Computed values

Task: estimate the LDA (VWN) result for VNbC2 in #25.
Answer: theoretical Eg 0.0 eV

Q: What does r²SCAN give for K2InBiI6 in R3?
A: The theoretical Eg is 1.4 eV.

Task: estimate the LDA result for YSc2Pd3 in P4/mmm.
Answer: theoretical Eg 0.0 eV

Q: What does LDA give for γ-GaSe in #160 (+1.6% uniaxial strain along [11-20])?
A: The theoretical Eg is 0.6 eV.
When unstrained GaSe (R3m) is measured, the band gap is 2.0 eV.

Q: What does PBEsol+DMFT give for Sc3TiGa2Co6 in Immm?
A: The theoretical Eg is 0.0 eV.

Q: What does rSCAN give for YAgZn in #187 (on the lattice of YAgAl)?
A: The theoretical Eg is 0.0 eV.

Task: estimate the evGW0@PBEsol result for BiF3 in #63.
Answer: theoretical Eg 7.3 eV

Q: What does OFR2 give for ordered Cs0.5Rb0.5AuTeSe2 in #5?
A: The theoretical Eg is 0.9 eV.